[LDA] Ni4Pd2FeMn in P4/mmm: N(E) within ~0.2 eV of EF = 0.757 states/eV per atom, spin polarization near EF = -35.59 %, maximum site-projected spin moment = 3.302 μ_B
[PBEsol] Ti7TaN4 in P3m1: N(E) within ~0.4 eV of EF = 0.719 states/eV per atom
[DD-PBE0] digallium tetrabromide in C2/m, at p = 6 GPa: E_onset (α = 10 μm⁻¹) = 4.291 eV, optical reflectivity at a wavelength of 589 nm = 14.22 %, n(589 nm) = 2.211, extinction coefficient κ (λ = 589 nm) = 0.000, n(193 nm) = 2.303, extinction coefficient κ (λ = 193 nm) = 1.106
[PBEsol] Pd3LaB in Pm-3m: a-axis length = 4.348 Å, ρ = 9.474 g/cm^3, average nearest-neighbour interatomic distance = 2.354 Å [experimental value: a = 4.229 Å (diffraction)]
[PBEsol] CaB2S4 in I4/m: elastic modulus C13 = 2.10 GPa, elastic modulus C33 = 136.7 GPa, elastic modulus C44 = 3.96 GPa, Hill-averaged Poisson ratio = 0.306
[SevenNet-0 (machine-learned potential)] Cu3BeTe4 in P-43m: polycrystalline longitudinal sound velocity = 3.261 km s⁻¹, polycrystalline shear wave velocity = 0.747 km s⁻¹, Debye temperature derived from elastic moduli = 87.16 K
[PET-OMat-S+D3(BJ) (machine-learned potential)] ordered Sn0.375Ge0.3125Si0.3125 in P3m1: modulus of rigidity (Hill average) = 33.44 GPa, Hill Young's modulus EH = 80.52 GPa, elastic modulus C11 = 89.16 GPa, elastic modulus C12 = 26.85 GPa, elastic modulus C13 = 14.78 GPa, elastic modulus C33 = 117.9 GPa
[PBEsol] Nb2Ta3CN4 in P3m1: heat of formation = -1.16 eV per atom
[r²SCANh] wurtzite ZnSe in P63mc, -3% uniaxial strain along [11-20]: calculated E_gap = 2.34 eV [experimental value: unstrained ZnSe (wurtzite, P63mc): band gap 2.8 eV (0 K, direct)]
[TASK] Zr3GeO8 in I-42m, at p = 4.5 GPa: average electron effective mass = 1.30 m₀
[r2SCAN] VNi4Si3 in Cmm2 (remark: without LO-TO splitting): highest Γ-point phonon frequency = 409 1/cm
[PET-OMat-S (machine-learned potential)] W2V in P21/m: heat of formation = -0.06 eV per atom
[TM] elemental sulfur in C2/c, shear strain of +1.5% between the [010] and [001] directions: calculated direct band gap = 2.225 eV
[WC] VGaMg2O6 in R3: heat of formation = -2.50 eV per atom
[MACE-MPA-0 (machine-learned potential)] Pb4ZnSe5 in R-3m (remark: without LO-TO splitting): highest Γ-point phonon frequency = 165 1/cm
[r2SCAN] Ta2SrBa3O9 in P-3m1: calculated E_gap = 3.94 eV
[PBEsol] Pt5Y2Si2 in P4/mmm: heat of formation = -1.12 eV per atom
[HSE06+D3] HgB2C8N8 in P-3m1, at p = 1 GPa: average volume per atom = 15.9 Å^3/atom
[HSE06] LiMg3Hf4Co6 in Pm (remark: doubtful: the average over energy may be far from the value at the Fermi level itself, and can even change the other way): N(E) within ~0.4 eV of EF = 0.514 states/eV per atom
[HSE06+D3(BJ)] C7H3F2N in P21/m, at p = 1 GPa: wavenumber of the lowest-lying optical phonon at the Brillouin zone centre (negative if imaginary) = 41.34 1/cm
[MGGAC] Al3B2Sb5 in I-4m2, -4.5% biaxial strain in the (001) plane: calculated E_gap = 0.60 eV
[HSE06+D3] C7H4BrNSe in P21: ρ = 2.283 g/cm^3, average nearest-neighbour interatomic distance = 1.265 Å, a-axis length = 4.100 Å, lattice constant b = 9.667 Å, c lattice constant = 9.682 Å, conventional-cell β = 98.31 deg
[N12] ordered HfSi0.5Ge0.5O4 in Pmma: calculated direct band gap = 1.961 eV
[PBEsol] Cr3NbHf2N6 in P3m1: average volume per atom = 9.8 Å^3/atom